First-principles data

When K3BeAlS4 (space group C2) is calculated with DFT (PBE), the atomic volume is 24.9 Å^3/atom.

When Tl3AsS3 (space group R3m) is calculated with r²SCAN+rVV10, the atomic volume is 26.4 Å^3/atom. As measured, Tl3AsS3 (R3m) has a volume of 26.41 Å³/atom (diffraction).

When HgLa2O2S2 (space group P4_2/nmc) is calculated with hybrid DFT (HSE06), the atomic volume is 20.7 Å^3/atom.

We ran DFT (r2SCAN) on Sn2Ga2Li2Cs (space group R-3m) and found that its atomic volume is 26.3 Å^3/atom.

We ran r²SCAN+rVV10 on AlCsAs2S5 (space group C2) and found that its atomic volume is 27.9 Å^3/atom.

We ran DFT (r2SCAN) on WLaBaLiO6 (space group I-4) and found that its atomic volume is 12.9 Å^3/atom.

When RuNiLaNaO6 (space group C2/c) is calculated with r²SCAN+U, the atomic volume is 11.6 Å^3/atom.

When CsRb3O2 (space group R-3m) is calculated with DFT (r2SCAN), the atomic volume is 33.3 Å^3/atom.

When TiRb2SiO5 (space group C2/m) is calculated with DFT (r2SCAN), the atomic volume is 19.5 Å^3/atom.

When FeMnCsN2 (space group Cmme) is calculated with DFT (r2SCAN), the atomic volume is 16.3 Å^3/atom.

When Ta5N6 (space group P-62m) is calculated with DFT (r2SCAN), the atomic volume is 12.3 Å^3/atom. Measurements on Ta5N6 (P63/mcm) find a volume of 10.92 Å³/atom (diffraction).

We ran DFT (PBEsol) on CsHfTaO5 (space group C2/m) and found that its atomic volume is 16.4 Å^3/atom.

When TaBS (space group P-3m1) is calculated with r²SCAN+rVV10, the atomic volume is 14.0 Å^3/atom.

We ran DFT (PBE) on quadruple perovskite CaCu3Mn4O12 (space group Im-3) and found that its atomic volume is 9.5 Å^3/atom. Measurements on it find a volume of 9.49 Å³/atom (diffraction).

When AlSc2Ge2 (space group P4/mbm) is calculated with DFT (r2SCAN), the atomic volume is 18.2 Å^3/atom.

We ran r²SCAN+rVV10 on MnBeGeTe4 (space group I-4) and found that its atomic volume is 29.4 Å^3/atom.

When Be2(HPO3)(H2PO2)2·H2O (space group P1) is calculated with DFT (PBE), the atomic volume is 14.2 Å^3/atom.

We ran r²SCAN+rVV10 on Cs4Sn3I2Br10 (space group C2/m) and found that its atomic volume is 38.2 Å^3/atom.

We ran DFT (PBE) on HgK2O2 (space group I4/mmm) and found that its atomic volume is 22.5 Å^3/atom. In the lab, it shows a volume of 21.47 Å³/atom (diffraction).

We ran DFT (PBE) on RuTaP (space group Pnma) and found that its atomic volume is 14.2 Å^3/atom.

We ran DFT (PBE) on Ta2Os4IrPt (space group I4/mmm) and found that its atomic volume is 15.2 Å^3/atom.

We ran r²SCAN+rVV10 on CsZnSb2 (space group I4/mmm) and found that its atomic volume is 33.7 Å^3/atom.

We ran r²SCAN+D4 on kermesite (antimony oxysulfide) and found that its atomic volume is 22.5 Å^3/atom. Experiment gives it a volume of 21.36 Å³/atom (diffraction).

When CaEuBe3O5 (space group P3) is calculated with DFT (r2SCAN), the atomic volume is 11.8 Å^3/atom.